Calculated properties

[DFT-PBEsol] monoclinic WNb2Ge2Si4 (space group #12): formation energy from the elements = -0.43 eV/atom
[DFT-PBEsol] hexagonal La2AuAgSi2 (space group #187): formation energy from the elements = -0.73 eV/atom
[PET-OMat-S (machine-learned potential)] TaNb5N6 (space group Amm2): formation energy from the elements = -1.16 eV/atom
[DFT-r2SCAN] RhCu7 (space group P-6m2): formation energy from the elements = 0.23 eV/atom
[r2SCAN+rVV10] VRuIrSi3 (space group Pmm2): formation energy from the elements = -0.45 eV/atom
[DFT-HSE06] monoclinic RbSeO2F (space group #11): formation energy from the elements = -1.58 eV/atom
[DFT-PBEsol] tetragonal FeAlGe (space group #129): formation energy from the elements = -0.30 eV/atom
[vdW-DF-cx] Y2CoWO6 (space group R-3) (remark: doubtful: it includes the strain energy of another functional's geometry): formation energy from the elements = -2.54 eV/atom
[SG4] In5BAlP7 (space group R3m) (remark: doubtful: it includes the strain energy of another functional's geometry): formation energy from the elements = -0.04 eV/atom
[DFT (LDA)] cubic In2WBr6 (space group #225): formation energy from the elements = -0.77 eV/atom
[DFT-r2SCAN] Ti3Ru4 (space group I4/mmm): formation energy from the elements = -0.30 eV/atom
[SevenNet-0 (machine-learned potential)] tetragonal YTaO4 (yttrium tantalate) (space group #115): formation energy from the elements = -3.06 eV/atom [measured: YTaO4 (M' monoclinic, P2/c): formation enthalpy -2067 kJ/mol (powder, 298 K, oxide melt solution calorimetry with literature oxide enthalpies)]
[r2SCAN+rVV10] monoclinic Pd5PtC2 (space group #5): formation energy from the elements = 0.16 eV/atom
[MACE-MPA-0 (machine-learned potential)] tetragonal Lu3PtAu2 (space group #123): formation energy from the elements = -1.03 eV/atom
[DFT (LDA)] rhombohedral Pt6Se (space group #166) (remark: doubtful: it includes the strain energy of another functional's geometry): formation energy from the elements = 0.17 eV/atom
[AM05] tetragonal In3Sb2As (space group #119): formation energy from the elements = -0.12 eV/atom
[PET-MAD-S 1.6 (machine-learned potential)] tetragonal HfPtS4 (space group #109): formation energy from the elements = -0.86 eV/atom
[PET-OMat-S (machine-learned potential)] orthorhombic BaSn (space group #63): formation energy from the elements = -0.71 eV/atom
[DFT-HSE06] double perovskite MgLa2GeO6: formation energy from the elements = -3.01 eV/atom
[DFT (LDA)] tetragonal ordered Ba0.5Sr0.5LiSF (space group #99): formation energy from the elements = -2.70 eV/atom
[rev-vdW-DF2] orthorhombic SnCl3Br (space group #31): formation energy from the elements = -1.01 eV/atom
[vdW-DF2] tetragonal Co2PdFe9 (space group #123) (remark: doubtful: it includes the strain energy of another functional's geometry): formation energy from the elements = 0.09 eV/atom
[DFT-PBEsol] orthorhombic La2ScTe (space group #67): formation energy from the elements = -0.41 eV/atom
[DFT-HSE06] Ba2MoWO6 (space group Fm-3m) (remark: doubtful: it includes the strain energy of another functional's geometry): formation energy from the elements = -2.49 eV/atom